Simulation summary

tetragonal strontium lanthanum gallate in I4mm, no. 107 by r²SCAN → computed direct band gap 3.98 eV
AuOF in R-3 by r²SCAN → computed direct band gap 1.99 eV, computed band gap in the presence of spin-orbit coupling 1.87 eV
orthorhombic In1 Mg2 N4 P1 in Pmn21, no. 31 by r²SCAN → computed direct band gap 2.36 eV
6H-SrMnO3 in P63/mmc by r2SCAN+U → computed direct band gap 1.86 eV; vs measured: SrMnO3 (4H hexagonal perovskite, P63/mmc): band gap = 2.5 eV (film, UV-Vis transmission)
hexagonal O2 Sc2 Se1 in P63/mmc, no. 194 by r²SCAN → computed direct band gap 2.32 eV
cubic ordered Mg0.25Cd0.75O in P-43m, no. 215 by r²SCAN → computed direct band gap 0.88 eV
orthorhombic O7 Os1 Pr3 in Cmcm, no. 63 by r²SCAN (remark: 4f levels left out) → computed direct band gap 1.25 eV, computed band gap in the presence of spin-orbit coupling 0.91 eV
tetragonal O4 V1 Zn2 in P4122, no. 91 by r2SCAN+U → computed direct band gap 1.22 eV
LiLa2TaO6 in P21/c by r²SCAN → computed direct band gap 4.55 eV, computed band gap in the presence of spin-orbit coupling 4.46 eV
BaBe2Si2O7 in Pmn21 by r²SCAN → computed direct band gap 6.94 eV
orthorhombic H9 In1 N2 O8 P2 in Fdd2, no. 43 by r²SCAN → computed direct band gap 4.78 eV
tetragonal Mn1 Na1 P1 in P4/nmm, no. 129 by r²SCAN → computed direct band gap 1.34 eV
rhombohedral Ag1 O2 Y1 in R-3m, no. 166 by r²SCAN → computed direct band gap 3.53 eV
orthorhombic Cr1 Ga1 O4 Zn1 in Imma, no. 74 by r2SCAN+U → computed direct band gap 3.16 eV
rhombohedral barium carbodiimide in R-3c, no. 167 by r²SCAN → computed direct band gap 2.58 eV
monoclinic Ba3 Mo1 O6 in P21/c, no. 14 by r²SCAN → computed direct band gap 2.68 eV